BaLaCrO4 [Cmc21, No. 36] by r²SCAN+U -> largest site-resolved magnetic moment 2.34 μB, magnetisation μ0M 0.00 T, min(E_non-FM) − EFM -84 meV per magnetic atom
Lu4C3 [I-43d] by HSE06 -> calculated band gap 1.21 eV
KB2PO6 [Cc, No. 9] by r²SCAN -> ρ 2.92 g/cm3, decomposition energy ΔEd (compound minus competing phases) 31 meV per atom, cohesive energy 5.85 eV atom⁻¹
Cs3Mg2F7 [I4/mmm, No. 139] by HSE06 -> volume per atom 17.2 A^3/atom
CaLaNiO4 [I4mm, No. 107] by r²SCAN+U -> volume per atom 12.4 A^3/atom
Rb2MnPdF6 [P4/mmm, No. 123] by r²SCAN+U -> largest site-resolved magnetic moment 4.13 μB, magnetisation μ0M 0.00 T, min(E_non-FM) − EFM -207 meV per magnetic atom
CsK2BO3 [Pmmn, No. 59] by PBE0 -> DFT-PBE0 energy gap Eg 5.19 eV
PdBrCl [P-1, No. 2] by optB86b-vdW -> net spin moment 0.00 μB per atom
CrV3AsSe3 [P3m1, No. 156] by HSE06 -> calculated minimum vertical gap between the valence and conduction bands 1.35 eV
La2GeICl [R3m] by r²SCAN+D4 -> enthalpy of formation -1.75 eV atom⁻¹
(P4N4Br8)(BrCl)2 [P-1, No. 2] by HSE06 -> calculated minimum vertical gap between the valence and conduction bands 3.90 eV
Cs2NaAu [R-3m, No. 166] by PBE -> volume per atom 62.2 A^3/atom
ThCr2Si2-type TlCo2S2, double counting: fixed, kelvin: 600 by PBEsol+DMFT at 600 K with a fixed double counting -> relative DMFT spectral weight of the magnetic ions at the poorer gap edge (taken as 0 for no gap or a gap set by a wide band) 0.0 %, DMFT lasting moment m averaged over the Co sites 1.1 μB
Y2ZrGe2 [P4/mbm, No. 127] by r²SCAN -> enthalpy of formation -0.85 eV atom⁻¹
Cs2MnCl6 [Fm-3m, No. 225] by r²SCAN+U -> calculated band gap 1.31 eV
double perovskite Ba2DySbO6 by PBE -> volume per atom 15.4 A^3/atom; vs lab value: volume 14.98 Å³/atom (diffraction)